Simulation summary

VTiZrS₆ in P3m1, no. 156 | HSE06+D3(BJ) | net spin moment: 0.11 μB per atom
BeMgSi₂As₄ in I4̄, no. 82 | B1WC | calculated direct band gap: 1.871 eV
Ba₃PCl₃ in Pm3̄m, no. 221 | GLLB-SC | calculated band gap: 2.46 eV
Ga₂Ag₄ZrSc in P6̄m2, no. 187, at the lattice parameters of ScZrPd₄Ga₂ | HSEsol | average DOS within approximately ±0.2 eV of the Fermi level: 0.311 states/eV per atom
Zn₂PdNiAs₂ in P4̄m2, no. 115 | PET-OMat-S (machine-learned potential) | V/N: 16.6 Å³ per atom
HfHgTe2 in P3m1 | DFT-r2SCAN | E_f: -0.70 eV/atom
Au₂ScMg in P6₃/mmc, no. 194 | DFT-PBEsol | E_f: -0.71 eV/atom
NaYSSe in R3m | DFT-PBEsol | lowest optical phonon frequency at Γ (imaginary shown as negative): 124.1 cm^-1 | average ε∞: 5.841 | orientationally averaged refractive index in the long-wavelength limit: 2.417 | birefringence (ne − no): -0.346
SnGaInSrO₆ in R3, no. 146, at the lattice parameters of SrAlInSnO₆ | DD-PBE0 | calculated band gap: 4.24 eV
ZnMgO₂ in I4₁/amd, no. 141, -2.25% (001) biaxial strain, out-of-plane dimension fixed | WC | calculated band gap: 2.12 eV; vs experimental value: ZnMgO2 (alloy, P63mc): band gap 4.5 eV (film)
Ga₄IrPdLa₂ in Amm2, no. 38 | DFT-PBEsol | average DOS within approximately ±0.2 eV of the Fermi level: 0.700 states/eV per atom | isotropic shear modulus μ (Hill approximation): 19.64 GPa | Hill-averaged Young's modulus: 54.12 GPa | isotropic Poisson ratio (VRH): 0.378 | isotropic aggregate VP: 3.325 km/s | transverse acoustic velocity vT in polycrystalline form: 1.474 km/s
Sn₃TiS₅Se₃ in R3m, no. 160 | mBJ | electron effective mass m*: 0.61 mₑ
Cd₅MgS₂Te₄ in P3m1, no. 156, P = 3 GPa | DFT-r2SCAN (remark: without LO-TO splitting) | highest optical phonon frequency at Γ: 389 cm^-1
GaMg₂AuO₄ in I4̄2m, no. 121, at the lattice parameters of AgMg₂GaO₄ | rSCAN | calculated direct band gap: 0.876 eV
Zr₂Sb in P4/nmm, no. 129 | BLYP | calculated band gap: 0.00 eV
RhAg₂RbF₆ in R3̄, no. 148, under biaxial strain of -0.8% in the (112̄0) plane | DFT-r2SCAN | static dielectric constant: 6.2